Within r2SCAN meta-GGA, Ni4TlPb4Bi8 (space group P21) is found to have a B_0 of 23 GPa.
ordered Ta1.25Nb0.75C (space group P2_1/m, No. 11) was studied in r2SCAN meta-GGA, where its theoretical VBM–CBM gap equals 0.00 eV.
Ba6Zn2MnHfMo2O18 (space group Immm, No. 71) was studied in r2SCAN+U, where its mass per unit volume equals 6.91 g cm⁻³ and its energy above the convex hull of competing phases equals 29 meV atom⁻¹.
Within r2SCAN meta-GGA, AcTa2Ru3 (space group P4/mmm, No. 123) is found to have a shear modulus of elasticity of 76 GPa and a Young's modulus (Y) of 198 GPa.
Cd7Zn2(OH)Se2S6Cl (space group P2_1/m, No. 11) was studied in HSE06+D3, where its magnetic moment per atom equals 0.00 μB/atom.
Within HSE06 hybrid DFT, CdPa2O6 (space group P-31m, No. 162) is found to have a volume of 15.3 Å³ per atom.
Within r2SCAN meta-GGA, double perovskite Ba2NiMoO6 (space group Fm-3m) is found to have a volume of 13.0 Å³ per atom. As measured, it has a volume of 13.03 Å³/atom (diffraction).
Within HSE06 hybrid DFT, KCuZrSe3 (space group Cmcm) is found to have a theoretical VBM–CBM gap of 0.99 eV. In the lab, it shows a band gap of 0.9 eV (powder, diffuse reflectance).
Cd2In2Se5 (space group C2, No. 5) was studied in r2SCAN+rVV10, where its shear modulus of elasticity equals 15 GPa and its Young's modulus (Y) equals 40 GPa.
Within r2SCAN+rVV10, RaCu2TiS4 (space group P2221) is found to have a volume of 24.3 Å³ per atom.
Within r2SCAN meta-GGA, PtV26N27 (space group P-6m2, No. 187) is found to have a mass per unit volume of 6.79 g cm⁻³, an atomization energy per atom of 5.97 eV per atom and a DOS at the Fermi level of 0.174 per eV per atom.
Within r2SCAN meta-GGA, K2GeF6 (potassium germanium fluoride) (space group P-3m1, No. 164) is found to have a self-trapping energy of the hole polaron of 1.75 eV, a hole polaron level depth (ε_pol − E_VBM) of 4.30 eV and a hole polaron migration barrier of 0.00 eV.
Na6TaSbS8 (space group P-4, No. 81) was studied in r2SCAN+rVV10, where its mass per unit volume equals 3.21 g cm⁻³, its energy above the convex hull of competing phases equals 5 meV atom⁻¹ and its atomization energy per atom equals 3.80 eV per atom.
Within HSE06 hybrid DFT, KSnOF3 (space group Pnma) is found to have a volume of 16.4 Å³ per atom.
Within r2SCAN meta-GGA, the (010) surface plane of YGeSb2 (space group Cmcm, No. 63) is found to have an E_vac − E_F of 4.84 eV.
V3B4S (space group P-6m2, No. 187) was studied in r2SCAN meta-GGA, where its mass per unit volume equals 5.25 g cm⁻³, its energy above the convex hull of competing phases equals 86 meV atom⁻¹, its atomization energy per atom equals 6.04 eV per atom and its DOS at the Fermi level equals 0.48 per eV per atom.
Mg6Zn11As2Te14 (space group Fmm2, No. 42) was studied in r2SCAN meta-GGA, where its magnetic moment per atom equals 0.00 μB/atom.
Within r2SCAN meta-GGA, GdHf7O15F (space group P1, No. 1) (remark: the magnetic order is undecided) is found to have a maximum local magnetic moment of 6.82 μ_B, a magnetization of 0.28 T and a magnetic energy difference ΔE = E_other − E_FM (lowest-energy other order) of 0.0 meV per magnetic atom.
Within r2SCAN meta-GGA, Mn4Co4Rh4SnSb3 (space group P4mm) is found to have a maximum local magnetic moment of 3.80 μ_B, a magnetization of 1.16 T, an abs(P(E_F)) of 97 % and a magnetic energy difference ΔE = E_other − E_FM (lowest-energy other order) of 86 meV per magnetic atom.
Within r2SCAN+rVV10, SrPr2Sc2O7 (space group Cmc21) is found to have an electron density-of-states effective mass of 1.16 mₑ, a hole DOS mass of 2.64 mₑ, a minimum energy separation to the next conduction band for states near the CBM of 0.08 eV, a lightest principal electron mass of 0.60 mₑ, a largest principal value of the conduction-band effective mass tensor of 5.50 mₑ and an energy separation between the CBM and the opposite-spin conduction band edge of 0.00 eV.
The (011) surface plane of Na2Ca6Mn8Si15H3O42(BO3) (space group P1, No. 1) was studied in r2SCAN+U (remark: perhaps lowered by a distortion), where its specific surface energy equals 1.06 J m-2.
Within r2SCAN meta-GGA, NdYAl2O6 (space group P21/m) is found to have a volume of 10.4 Å³ per atom.
YSc8GaS10 (space group P-1, No. 2) was studied in r2SCAN meta-GGA, where its volume equals 20.3 Å³ per atom.
Na16W7TeO32 (space group P-43m, No. 215) was studied in HSE06 hybrid DFT, where its theoretical E_g^SOC equals 5.30 eV.
The (110) surface of Pd3Te2 (space group Cmcm) was studied in r2SCAN meta-GGA, where its energy of hydrogen adsorption with the regularized-restored SCAN (r²SCAN) functional equals -0.18 eV, its ΔE_CO* (r2SCAN) equals -0.94 eV and its ΔE(H*) − ΔE(CO*) computed with r2SCAN equals 0.76 eV.
Within HSEsol, PbCu16Cd8Si7Te32 (space group P-42m, No. 111) is found to have a theoretical VBM–CBM gap of 0.77 eV.
Ca27HgC27Se8 (space group P-6m2, No. 187) was studied in B3LYP, where its volume equals 19.6 Å³ per atom.
Mn7Al2Bi6 (space group C2/m) was studied in r2SCAN meta-GGA, where its ΔH_f equals 0.01 eV per atom.
Cu3VTe4 (space group P-43m) was studied in r2SCANh, where its theoretical VBM–CBM gap equals 1.25 eV.
Within HSE06 hybrid DFT, ordered AcGa0.5Al0.5O3 (space group Fm-3m, No. 225) is found to have a theoretical lowest direct bandgap of 5.57 eV.
The (111) surface plane of HfTi2Ni2 (space group C2/m, No. 12) (NSP calculation) was studied in r2SCAN meta-GGA (remark: perhaps lowered by a distortion), where its specific surface energy equals 1.99 J m-2.
Tc3Al5B (space group Cmcm, No. 63) was studied in r2SCAN meta-GGA, where its ΔH_f equals -0.46 eV per atom.